r2SCAN gives Pt (Fm-3m) a lattice parameter a of 3.940 Å, a density of 21.19 g/cm^3, a mean NN distance of 2.786 Å, a minimum first-shell distance around Pt of 2.786 Å and a longest Pt–neighbour distance in the first coordination sphere of 2.786 Å. Experimentally, it has a = 3.92 Å (fcc) and a density of 21.5 g/cm³ (native platinum). vdW-DF-cx predicts that ordered CdGeAs₀.₅P₁.₅ (C2) (-1% uniaxial deformation along [100]) has a V/N of 23.3 Å³/atom. MS-B86bl gives HfZrO4 (I-4m2) (at 2.5 GPa) a V/N of 14.1 Å³/atom. HSE06 gives TaVGa₂ (Amm2) (+1.6% biaxial strain parallel to (001)) a theoretical energy band gap of 0.00 eV. PBEsol predicts that BaSrAuO₂I (C2/m) has a shear sound speed (polycrystalline) of 1.592 km/s, a Debye temperature (elastic) of 180.0 K and a hole effective mass (harmonic mean over directions) of 4.205 m_e. TASK predicts that Ga₃AlBSb₅ (Imm2) has a me* of 0.07 m_e. r2SCAN gives NiSi (P4/nmm) (remark: without LO-TO splitting) an ω_max(Γ) of 422 cm-1. In the lab, NiSi (Pnma) shows a highest zone-centre phonon of 398 cm⁻¹ (film, Raman scattering at room temperature). HSE06 predicts that L12 TaRh₃ (-1.2% uniaxial deformation along [001]) has a lowest zone-center optical phonon frequency (negative if imaginary) of 127.2 cm-1.